Simulation summary

We ran DFT (PBEsol) on AuZn2 (Immm, No. 71) (remark: without LO-TO splitting) and found that its ω_max(Γ) is 175 cm-1.

When Co3Ru4Cu5 (P3m1) is calculated with SevenNet-0 (machine-learned potential), the arithmetic mean of the Voigt and Reuss shear moduli is 31.09 GPa, the Hill-averaged Young's modulus is 87.82 GPa, the elastic modulus C11 is 225.7 GPa, the elastic modulus C12 is 182.4 GPa, the elastic modulus C13 is 108.9 GPa and the elastic modulus C33 is 258.7 GPa.

We ran HSE06+D3 on alpha-CF4 (C2/c, No. 15) (6 GPa) and found that its volume is 9.9 Å3/atom. In experiments on CF4 (C2/c) at ambient pressure, the volume is 13.32 Å³/atom (diffraction).

When InAs7O12 (P1, No. 1) is calculated with rev-vdW-DF2, the crystal density is 4.703 g cm⁻³, the avg. NN distance rNN is 1.832 angstrom, the unit-cell edge length a is 5.525 angstrom, the lattice parameter b is 6.746 angstrom, the unit cell dimension c is 7.915 angstrom and the ⟨dNN⟩ (In site, 3-fold coordination) is 2.079 angstrom.

We ran DFT-LDA on TiAu2 (I4/mmm, No. 139) and found that its magnetization M is 0.00 μB per atom.

When Nb4W5Mo (P4/mmm) (-0.8% uniaxial strain along [100]) is calculated with r2SCAN meta-GGA, the volume is 16.6 Å3/atom.

We ran r2SCAN+D3(BJ) on C6H14AgN4O12 (P-1) (+2% biaxial strain in the (001) plane) and found that its volume is 9.3 Å3/atom.

When FeCo2Ni (I4/mmm, No. 139) (keeping the FePt2Ni lattice) is calculated with DFT (PBEsol), the magnetization M is 1.74 μB per atom.